Computed values

| formula | symmetry | case | measured | method | theoretical band gap E_g [eV] |
|---|---|---|---|---|---|
| cubic Pb4Te3Se | P-43m, #215 | - | - | LDA+U | 0.20 |
| HfTiCN | P3m1 | - | - | r2SCAN meta-GGA | 0.00 |
| monoclinic Te2GeO6 | P21/c, #14 | - | - | PBE0@PBE | 5.84 |
| trigonal HfTaCN | P3m1, #156 | ordering with P3m1 symmetry, 25% of pairs unlike | - | revTPSS | 0.00 |
| orthorhombic nickel monosilicide (NiSi) | Pmmn, #59 | +1.5% equibiaxial strain in (001), other strain components zero | unstrained NiSi (Pnma): band gap = 0 eV (a metal, no gap) | r2SCAN meta-GGA | 0.00 |
| CdZnSc4O8 | F-43m | at 20 GPa | - | DFT (PBEsol) | 3.35 |
| wurtzite zinc(II) selenide | P63mc, #186 | - | band gap = 2.83 eV (wurtzite, 300 K, direct) | HSE06@PBE | 2.40 |
| orthorhombic Na3BiO4 | Cmmm, #65 | - | Na3BiO4 (monoclinic, P2/c): band gap = 2.61 eV (powder) | HSE06@PBE | 2.35 |
| hexagonal nickel(II) selenide | - | -1% equibiaxial strain in (11-20) | - | DFT-LDA | 0.00 |
| orthorhombic Ti2N2O | Cmc21, #36 | - | - | HSE06 hybrid DFT | 3.26 |
| orthorhombic TiNbGe2 | Cmmm, #65 | +3.6% shear, axes [010] and [001] | - | DFT (PBE) | 0.00 |
| hexagonal Ti2SiGe | P-6m2, #187 | - | - | r2SCAN meta-GGA | 0.00 |
| Pb2P2S7 | C2 | +0.5% uniaxial strain along [001] | - | mBJ | 2.47 |
| rhombohedral CuAlAsCl | R3m, #160 | -2.4% equibiaxial strain in (0001) | - | PBEsol+U | 1.19 |
| hexagonal Tl3Mg | P63/mmc, #194 | - | - | DFT-LDA | 0.00 |
| cubic perovskite calcium tin oxide | - | - | CaSnO3 (orthorhombic perovskite, Pnma): band gap = 4.4 eV | r2SCAN0 | 4.84 |